Calculated properties

Calculations on a neutral Ru-on-Zr antisite in ZrRuPdGa [I-4m2] (32-atom cell) with r2SCAN+SOC yield a density of states within about 0.4 eV of the Fermi level of 0.437 states/eV per atom.
Calculations on a nanosheet of W2Se3Te with DFT-r2SCAN (remark: doubtful) yield an electron affinity of 5.12 eV.
Calculations on Ru substituting for Si (site 2 of 5) in 15R-SiC [R3m] (1 in 20) with DFT-PBEsol yield a substitution energy of 4.19 eV.
Calculations on Ta2Ti3Nb4 [Fmmm] with LDA (VWN) yield a density of states within about 0.4 eV of the Fermi level of 1.612 states/eV per atom.
Calculations on the cubic RhSm (110) surface [Pm-3m] (9.7 Å slab) with DFT-PBEsol yield a surface energy of 1.01 J/m2.
Calculations on a neutral Ge antisite on the Te site (Ge_Te) in cubic PdGeTe [P2_13] (cell size N_atoms = 24) with DFT-r2SCAN yield a density of states within about 0.4 eV of the Fermi level of 0.342 states/eV per atom.
With HISS, we obtain for the monoclinic Cu2MgSiSe3Te (010) surface [Cm] (12.2 Å slab) a calculated smallest direct gap of 2.914 eV.
With DFT-r2SCAN, we obtain for tetragonal Al4InCo5 [P4/mmm] a lattice constant a of 2.843 Å, a lattice constant c of 14.80 Å, a density of 7.185 g/cm³, a mean distance to the nearest neighbour of 2.464 Å and a shortest distance between two atoms of 2.426 Å.
With rVV10, we obtain for a nanosheet of monoclinic Zr2Se3Te [Cc] (number of layers: 2) a cleavage energy of 0.36 J/m2.
Calculations on CaOBr [C2/m] with HSE06+D3 yield a volume of 22.0 Å³/atom.
With HISS, we obtain for the (010) surface of CdZn2Se3 [Cc] (12.3 Å film) an ionization energy of 6.56 eV.
Calculations on a neutral vacancy on the Ge sublattice (V_Ge) (next to 1 Ge and 3 Si) in monoclinic Ge4Si9C [Cm] (cell size N_atoms = 28) with DFT-PBEsol yield a largest shift of a host atom of 1.835 Å.
Calculations on RbMoTeO6 [P312] with TM yield a density of states within about 0.2 eV of the Fermi level of 0.218 states/eV per atom.
With DFT-PBEsol, we obtain for the tetragonal Y2Ba3O6 (101) surface [I4/mmm] (12.8 Å slab) an electron affinity of 1.28 eV.
Calculations on hexagonal PtSc6Se2 [P-62m] with MACE-MPA-0 (machine-learned potential) yield a volume of 20.2 Å³/atom.
Calculations on triclinic Li2Cs2SiO4 [P-1] with DFT-r2SCAN yield a density of 4.296 g/cm³, a mean distance to the nearest neighbour of 1.998 Å, a lattice constant a of 5.558 Å, a lattice constant b of 5.753 Å, a lattice constant c of 9.294 Å and a mean distance from Cs to its 5 nearest neighbours of 3.088 Å. In the lab, it shows a = 5.581 Å (powder, Guinier-Simon X-ray diffraction, on the paper's own axes).
Calculations on the (11-20) surface of GeSi5C2 [P3m1] (8.4 Å film) with DFT-PBEsol yield a density of states within about 0.2 eV of the Fermi level of 0.177 states/eV per atom.
Calculations on a Ba-on-Rb substitution (Ba_Rb) (6-fold site) in rhombohedral CdRb4Br6 [R-3c] (1-in-16 replacement) with DFT-r2SCAN yield a calculated widest gap near the Fermi level of 3.646 eV and a calculated gap between filled and empty levels of 0.000 eV.
With PET-OMAD-S (machine-learned potential), we obtain for the (110) surface of SrPdTe [I41md] (18.8 Å film) a surface energy of 0.57 J/m2.
With r2SCAN-L, we obtain for a Se-on-Te substitution (Se_Te) (next to 4 Hg) in orthorhombic Hg2Cd2MgTe5 [F222] (1-in-15 replacement) (remark: doubtful: it includes the strain energy of another functional's geometry) a substitution energy of -0.07 eV.
With vdW-DF3-opt2, we obtain for a Hf-on-Sc substitution (Hf_Sc) (site 1 of 3) in rhombohedral AlIn3Sc3N7 [R3m] (1-in-9 replacement) (remark: doubtful: it includes the strain energy of another functional's geometry) a substitution energy of 0.30 eV.
With DFT-PBEsol, we obtain for the (010) surface of PbO [P212121] (8.2 Å film) (remark: doubtful: a label or description may not fit the structure that was computed) a surface energy of 0.26 J/m2.
With DFT-HSE06, we obtain for tetragonal CuAuPdSc [I-4m2] a density of states within about 0.4 eV of the Fermi level of 0.315 states/eV per atom.
Calculations on the cubic AgNi4S8 (001) surface [F-43m] (14.4 Å slab) with DFT-r2SCAN yield a mean distance to the nearest neighbour of 2.255 Å, a distance between the film's outermost nuclei of 12.51 Å and a shortest distance between two atoms of 2.207 Å.